DFT results

formula  space group  case  functional  remark  result  measured
TaMoS2Se2  -  free-standing 2D crystal, +4% uniaxial strain along the shortest lattice vector, other dimensions fixed  DFT (PBEsol)  -  density of states within about 0.2 eV of the Fermi level 0.511 states/eV per atom; energy relative to the unstrained cell 17.01 meV/atom; uniaxial stress, positive in tension 4.179 N/m  -
ordered Ge0.75Sn0.25Se0.5Te0.5  P4mm  -  PET-OMat-S (machine-learned potential)  -  volume 27.1 Å³ per atom  -
SrY2S3  P-3m1  P-3m1 chemical order, 17% hetero-pairs  r2SCAN-L  -  calculated band gap 0.00 eV  -
Pt7Ni3  C2/m  antiferromagnetic order between adjacent (010) planes  DFT (r2SCAN)  -  density 18.11 g/cm³; mean distance to the nearest neighbour 2.650 Å  -
CsCdCoH6  P312  at 9 GPa  DD-r2SCANH  -  calculated smallest direct gap 4.868 eV  -
C10H6Br2AgI4N2  P-1  under 1 GPa pressure  MVS  doubtful: the average over energy may be far from the value at the Fermi level itself, and can even change the other way  density of states within about 0.4 eV of the Fermi level 0.114 states/eV per atom  -
rocksalt CdO  -  -  r2SCAN+D4  doubtful: the gap is so narrow that the bands may be crossed or inverted  calculated band gap 0.04 eV  optical gap 2.5 eV
CdZn4Se5  I-4m2  -  PET-MAD-S 1.6 (machine-learned potential)  -  volume 23.9 Å³ per atom  -
MnTaMoIr  F-43m  -  DFT (PBEsol)  -  volume 14.8 Å³ per atom  -
hexagonal GaS  -  under 4 GPa pressure  rev-vdW-DF2  -  volume 19.8 Å³ per atom  GaS (P63/mmc) at ambient pressure: volume 21.57 Å³/atom (diffraction)
orthorhombic perovskite CdTiO3  Pnma  uniaxial [001] strain of +1.6%  EV93  -  median energy of the optical transitions 4.964 eV  -
C7H5P  Pc  -  r2SCAN+D3(BJ)  -  shear modulus (Hill average) 3.60 GPa; Young's modulus (Hill average) 9.37 GPa; Poisson's ratio (Hill average) 0.300  -
SrRuO3  P6_3mc  under 10 GPa pressure  DFT (r2SCAN)  -  density of states within about 0.2 eV of the Fermi level 0.669 states/eV per atom  -
TaNb2Ni2Al7  Cm  under uniaxial strain of +3% in the [010] direction, other dimensions fixed  DFT (r2SCAN)  -  mean distance to the nearest neighbour 2.653 Å; shortest distance from Al to its first shell of neighbours 2.604 Å; longest distance from Al to its first shell of neighbours 3.051 Å  -
V3PtB4  Pmmm  -1.5% biaxial strain in the (001) plane  PBEsol+DMFT  -  calculated band gap 0.00 eV  -
ordered AlP0.5As0.5  P-4m2  -  RPA@r2SCAN  -  energy relative to the I-42d order 3.933 meV/atom  -